First-principles data

HSE06 gives Ba4RuO6 [R-3c] a computed direct band gap of 1.88 eV.

HSE06 gives CuAlCr4S8 [F-43m] a computed direct band gap of 2.12 eV.

HSE06 gives Zn3Se2S [#9] a computed direct band gap of 2.68 eV.

HSE06 gives BiScS3 [#62] a computed direct band gap of 2.24 eV and a computed band gap with SOC of 1.80 eV.

HSE06 predicts that Sb2O2(SO4) [#15] has a computed direct band gap of 4.52 eV, a computed band gap with SOC of 4.37 eV, a density of 4.49 g/cm³ and a ΔE vs. competing phases of 63 meV/atom. Measurements on Sb2O2(SO4) (phase not stated) find a density of 4.89 g/cm³ (298 K).

HSE06 predicts that ordered Mg0.5Hg0.5Se [#31] has a computed direct band gap of 1.35 eV and a computed band gap with SOC of 1.29 eV.

r2SCAN gives MgNiO2 [#123] a computed direct band gap of 2.49 eV.

r²SCAN+rVV10 predicts that Cs2Bi4Se7 [#11] has a computed direct band gap of 1.01 eV.

HSE06 gives InAsTe [#62] a computed direct band gap of 0.77 eV.

HSE06 gives thulium vanadate [#141] (remark: 4f levels left out) a computed direct band gap of 4.47 eV and a computed band gap with SOC of 4.46 eV. In the lab, it shows a band gap of 3.7 eV (optical measurement).

HSE06 gives orthorhombic perovskite barium zirconium sulfide a computed direct band gap of 1.82 eV and a computed band gap with SOC of 1.77 eV. Experimentally, BaZrS3 (Pnma) has a band gap of 1.81 eV (distorted perovskite, ceramic, 300 K, photoluminescence) and a band gap of 1.92 eV (single crystal, 295 K, band-to-band photoluminescence).

HSE06 gives zirconium molybdate [#12] a computed direct band gap of 4.56 eV and a computed band gap with SOC of 4.51 eV.

HSE06 gives dipotassium molybdate [#12] a computed direct band gap of 6.02 eV.

r²SCAN+U gives NiGa2O4 [Imma] a computed direct band gap of 2.05 eV. In the lab, NiGa2O4 (alloy, Fd-3m) shows a band gap of 3.8 eV (film, spectroscopic ellipsometry).

HSE06 gives Hg2CdO2(SO4) [#2] a computed direct band gap of 3.27 eV and a computed band gap with SOC of 3.09 eV.

HSE06 predicts that olivine-type LiScGeO4 has a computed direct band gap of 6.00 eV, a computed band gap with SOC of 6.00 eV, a density of 3.95 g/cm³ and a ΔE vs. competing phases of 10 meV/atom.

r²SCAN+rVV10 gives Tl2ZnSnS4 [#121] a computed direct band gap of 1.01 eV.

HSE06 gives Ag2HgGeS4 [#7] a computed direct band gap of 1.56 eV and a computed band gap with SOC of 1.55 eV.

HSE06 predicts that trirutile-type magnesium tantalate has a computed direct band gap of 4.52 eV. Experiment gives MgTa2O6 (P42/mnm) a band gap of 4.28 eV (absorption edge in optical transmission).

HSE06 gives Ca3Bi2Ge3O12 [#230] a computed direct band gap of 4.06 eV, a density of 5.74 g/cm³ and a ΔE vs. competing phases of 50 meV/atom.

HSE06 predicts that In5As3Se3 [#25] has a computed direct band gap of 0.87 eV and a computed band gap with SOC of 0.85 eV.

HSE06 predicts that CaZnTeSe [#160] has a computed direct band gap of 2.42 eV and a computed band gap with SOC of 2.11 eV.

HSE06 gives hexagonal cesium cadmium bromide a computed direct band gap of 4.12 eV. Experiment gives it an optical gap of 4.1 eV (experimental value quoted from earlier work).

HSE06 predicts that CsYZnTe3 [Cmcm] has a computed direct band gap of 2.18 eV.

HSE06 gives LiScSiO4 [Pnma] a computed direct band gap of 6.66 eV, a density of 3.20 g/cm³ and a ΔE vs. competing phases of -12 meV/atom.

HSE06 predicts that orthorhombic dicalcium germanide has a computed direct band gap of 0.71 eV and a computed band gap with SOC of 0.70 eV.

HSE06 predicts that MoTeSe [#164] has a computed direct band gap of 1.66 eV.

HSE06+D3 predicts that CuMg2GaSe4 [I-42m] has a computed direct band gap of 2.40 eV, a computed band gap with SOC of 2.34 eV, a density of 4.45 g/cm³ and a ΔE vs. competing phases of 68 meV/atom.

r²SCANh predicts that Sc2GeTe4 [#12] has a computed direct band gap of 1.67 eV, a computed band gap with SOC of 1.34 eV, a density of 5.35 g/cm³ and a ΔE vs. competing phases of 52 meV/atom.

HSE06 predicts that nickel(II) oxide [#225] has a computed direct band gap of 5.02 eV. In the lab, NiO (R-3m) shows a band gap of 4.0 eV (powder, O K-edge x-ray emission and absorption).

r2SCAN predicts that Ba2Bi2O5 [#14] has a computed direct band gap of 2.41 eV.

HSE06 gives Sn2Sb2Te5 [#164] a computed direct band gap of 0.44 eV and a computed band gap with SOC of 0.12 eV.